How well do first-principles methods describe SrMg2 (P63/mmc)?

### Lattice constant a
| source | value | notes |
|---|---|---|
| DFT (LDA) | 6.341 Å | calculated |
| lab | 6.43 Å | C14 (MgZn2 type) |
| lab | 6.426 Å | C14 |
| lab | 6.484 Å | - |

### Volume
| source | value | notes |
|---|---|---|
| DFT (LDA) | 29.06 Å³/atom | calculated |
| MACE-MPA-0 (machine-learned potential) | 31.49 Å³/atom | calculated |
| lab | 31.40 Å³/atom | diffraction |

### Lattice constant c
| source | value | notes |
|---|---|---|
| DFT (LDA) | 10.01 Å | calculated |
| lab | 10.451 Å | - |
| lab | 10.473 Å | C14 |
| lab | 10.494 Å | MgZn2 type (C14) |
| lab | 10.47 Å | C14 (MgZn2 type) |

### Formation energy
| source | value | notes |
|---|---|---|
| DFT (LDA) | -0.117 eV/atom | calculated |
| lab | -21.3 kJ/mol, or -0.0737 eV/atom | formation enthalpy, MgZn2 type (C14), 298 K |